DFT results

GdAlWO6 in P-31c
functional: HSE06
maximum local magnetic moment: 6.89 μ_B
volume magnetization μ0M: 0.75 T
energy change from FM to the most stable non-FM ordering: 0.0 meV per magnetic atom

Pb2Ge5O12 in R-3
functional: r²SCAN+rVV10
enthalpy of formation: -1.68 eV per atom

Mo2Ni3Si in P63/mmc
functional: r2SCAN
enthalpy of formation: -0.34 eV per atom

AcAuSn in F-43m
functional: r²SCAN+rVV10
mean atomic volume: 30.2 Å³/atom

Cs4Co4O9 in P1
functional: r²SCAN+U
D_calc: 4.27 g/cm^3

ScHS2 in Cmc21
functional: HSE06
computed band-gap energy: 2.17 eV

(C4H6O2)(Br2) in P21/c
functional: r²SCAN+D4
mean atomic volume: 14.6 Å³/atom

Fe3CrO6 in Pna21
functional: r²SCAN+U
remark: the magnetic order is undecided
net magnetization: 0.00 μ_B/atom

LuBiO4 in I41/a
functional: HSE06+D3
mean atomic volume: 12.4 Å³/atom

ZrRh6Si3P in P-6m2
functional: r2SCAN
mean atomic volume: 14.0 Å³/atom

HfMoO4(TeO3) in P3m1, compare: mixture
functional: PBEsol against the same mixture
PBEsol decomposition energy ΔE_decomp (compound minus competing-phase mixture): 77 meV atom⁻¹

LuCuS2 in Pnma, gap: HSE06, wavelength: 589, thickness: 500
functional: r²SCAN+rVV10 with independent particles and HSE06's gap, at 589 nm
sub-direct-gap refractive index n(589 nm): 2.81
birefringence at 589 nm (if below the direct band gap): 0.169

Lu5Cr3O12 in P21/c
functional: r²SCAN+U
mean atomic volume: 11.3 Å³/atom

NaLuHf2O6 in Pmn21
functional: G₀W₀@r²SCAN (with r²SCAN's spin-orbit coupling added)
smallest direct bandgap in single-shot GW (G₀W₀) with spin–orbit effects: 7.00 eV
computed difference between the direct and fundamental band gaps (G0W0+SOC): 0.00 eV

Rb2CoI4 in P21/m
functional: r²SCAN+U
mean atomic volume: 44.7 Å³/atom
experimental value: volume 43.51 Å³/atom (diffraction)

BaSbO3 in R-3
functional: r2SCAN
net magnetization: 0.00 μ_B/atom

Ba2CrUO6 in Fm-3m
functional: r²SCAN+U
computed band-gap energy: 1.70 eV

NaSb(BO3)2 in R-3
functional: r2SCAN
mean atomic volume: 10.7 Å³/atom

Ba3In2As4 in C2/c
functional: r2SCAN
computed smallest direct band-gap energy Eg,dir: 1.16 eV

NaRa2Cd2Bi4 in Cmce
functional: r²SCAN+rVV10
net magnetization: 0.00 μ_B/atom

FeCr3S6 in P-1
functional: r2SCAN
maximum local magnetic moment: 3.46 μ_B
volume magnetization μ0M: 0.26 T
energy change from FM to the most stable non-FM ordering: -101 meV per magnetic atom

KGeOsO5 in C2/c
functional: r2SCAN
enthalpy of formation: -1.52 eV per atom

K2Te (potassium telluride) in Fm-3m
functional: HSE06
computed band-gap energy: 3.00 eV

Mg2ScNbO6 in R3
functional: r²SCANh
enthalpy of formation: -3.22 eV per atom